SnPTe3 in P21/c / HSE06@PBE / theoretical band gap: 0.97 eV
trigonal ordered AlP0.5Sb0.5 in P3m1, No. 156 / GGA-PBEsol / volume: 24.6 Å³ per atom
rhombohedral Ir-Ni compound IrNi3 in R-3m, No. 166 / GGA-PBE / formation energy: 0.06 eV per atom
LaAsTe3 in P21/m, +1.5% uniaxial strain along [100] / GGA-PBE / energy relative to the unstrained cell: 1.809 meV/atom / uniaxial stress, positive in tension: 1.238 GPa
cubic silver oxide Ag2O in Fm-3m, No. 225 / r²SCAN / volume: 15.5 Å³ per atom; vs experimental value: Ag2O (Pn-3m): volume = 17.98 Å³/atom (diffraction)
monoclinic Tl2Y2S3O in Pm, No. 6 / GGA-PBEsol / shortest distance from Y to its first shell of neighbours: 2.173 Å / longest distance from Y to its first shell of neighbours: 2.236 Å
monoclinic indium gallium aluminum nitride In2GaAl3N6 in Cm, No. 8, +2.4% uniaxial strain parallel to [100] / GGA-PBEsol / lattice constant a: 12.29 Å / lattice constant b: 3.230 Å / lattice constant c: 7.674 Å / density: 5.234 g/cm³ / mean distance to the nearest neighbour: 1.946 Å / shortest distance from N to its first shell of neighbours: 1.886 Å
orthorhombic ordered Zr0.25Ti0.75N in Imma, No. 74 / PW91 / density of states within about 0.4 eV of the Fermi level: 0.423 states/eV per atom
trigonal sodium palladium carbide Na2PdC2 in P-3m1, No. 164, under biaxial strain of +1% in the (0001) plane / GGA-PBEsol (remark: doubtful) / static dielectric constant: 12.8
Ga2NP in R3m / DFT-LDA / density of states within about 0.2 eV of the Fermi level: 0.076 states/eV per atom
Ag3Cu3Sn2 in Pmm2 / AM05 / formation energy: 0.06 eV per atom
Sc2InGaO6 in R3, -1% uniaxial strain along [0001] / GGA-PBE / theoretical smallest direct gap: 3.432 eV
TmZn in Pm-3m / DFT-LDA / volume: 20.4 Å³ per atom; vs experimental value: volume = 21.70 Å³/atom (diffraction)
monoclinic TiNiGeSi in Pm, No. 6 / DFT-LDA / density of states within about 0.2 eV of the Fermi level: 0.603 states/eV per atom
orthorhombic Fe-Co-Pt-Ni compound FeCoPtNi in Pmmm, No. 47, ε_biax = +1.6% in the (001) plane, all other strains zero / EAM (force field) / energy relative to the unstrained cell: 6.871 meV/atom / mean in-plane stress, positive in tension: 5.654 GPa
hexagonal ordered GaSe0.5S0.5 in P63mc, No. 186, under biaxial strain of -0.75% in the (0001) plane / PBE+D3(BJ) / strain normal to the (0001) plane: 0.402 %
hexagonal Y4As2Te3 in P-6m2, No. 187 / GGA-PBEsol / formation energy: -0.97 eV per atom
tetragonal lithium neodymium silver arsenide LiNd2AgAs4 in P-4m2, No. 115 / PET-OMat-S (machine-learned potential) (remark: without LO-TO splitting) / highest zone-center phonon: 344 cm⁻¹
tetragonal lead titanium hafnium oxide Pb2TiHfO6 in P4/mmm, No. 123, under 2 GPa pressure / GGA-PBEsol (remark: doubtful) / electron effective mass: 0.74 electron masses
stishovite (SiO2) / GGA-PBEsol / shear modulus (Hill average): 209.3 GPa / Young's modulus (Hill average): 506.6 GPa / elastic constant C11: 418.1 GPa / elastic constant C12: 196.0 GPa / elastic constant C13: 185.7 GPa; vs experimental value: shear modulus = 220 GPa (stishovite), Young's modulus = 536.2 GPa (stishovite), C11 = 453 GPa (stishovite (rutile structure), 298 K), C12 = 211 GPa (stishovite (rutile structure), 298 K), C13 = 203 GPa (stishovite (rutile structure), 298 K)
tetragonal magnesium cobalt oxide Mg2Co3O5 in I-4m2, No. 119 / rigid-ion Morse (force field) / volume: 12.1 Å³ per atom
rhombohedral Al2CS in R3m, No. 160 / PET-MAD-S 1.6 (machine-learned potential) / shear modulus (Hill average): 67.81 GPa / Young's modulus (Hill average): 165.3 GPa / elastic constant C11: 228.2 GPa / elastic constant C12: 55.93 GPa / elastic constant C13: 32.76 GPa / elastic constant C33: 190.4 GPa
tetragonal barium tantalum iridium oxide Ba2TaIrO6 in P4/mmm, No. 123, under biaxial strain of +1.5% in the (001) plane / DFT-LDA / volume: 13.3 Å³ per atom
monoclinic Au-Ag compound Au3Ag5 in Pm, No. 6 / GGA-PBEsol / volume: 16.8 Å³ per atom
hexagonal NaZnCO3F in P-6m2, No. 187, under 6 GPa pressure / GGA-PBE / volume: 11.0 Å³ per atom
LaTeCl in P4/nmm / PBE0 / theoretical smallest direct gap: 1.800 eV
trigonal Co2NiGe2Si in P3m1, No. 156 / r²SCAN (remark: doubtful: it includes the strain energy of another functional's geometry) / formation energy: 0.01 eV per atom
tetragonal BaSnO2S in P4/mmm, No. 123, under 1.5 GPa pressure / GGA-PBEsol / change in volume: -1.488 %
In2GaAlO6 in R3, +1.6% biaxial strain in the (0001) plane / SevenNet-0 (machine-learned potential) / volume: 11.3 Å³ per atom
tetragonal platinum sulfide PtS in P42/mmc, No. 131, under biaxial strain of +3% in the (100) plane / GGA-PBEsol / lattice constant c: 6.250 Å / density: 9.994 g/cm³ / mean distance to the nearest neighbour: 2.331 Å / shortest distance from Pt to its first shell of neighbours: 2.324 Å / longest distance from Pt to its first shell of neighbours: 2.353 Å / strain normal to the (100) plane: -2.844 %; vs experimental value: unstrained PtS (P42/mmc): a = 3.47, c = 6.11 Å (X-ray powder diffraction); unstrained PtS (cooperite, P42/mmc): density = 10.2 g/cm³ (calculated from X-ray cell)
hexagonal Pd-Ni compound PdNi in P-6m2, No. 187, ε_biax = +1.5% in the (10-10) plane, all other strains zero / AM05 / density of states within about 0.2 eV of the Fermi level: 2.009 states/eV per atom / mean Fermi velocity: 2.008 10⁵ m/s / spin polarisation near the Fermi level: -81.82 % / largest spin moment on one atom: 0.829 μB / energy relative to the unstrained cell: 7.748 meV/atom / mean in-plane stress, positive in tension: 6.344 GPa
Mg2Cd3S4Se in Imm2 / PET-OMat-S (machine-learned potential) / lowest optical phonon at the zone centre (negative if imaginary): 42.09 cm⁻¹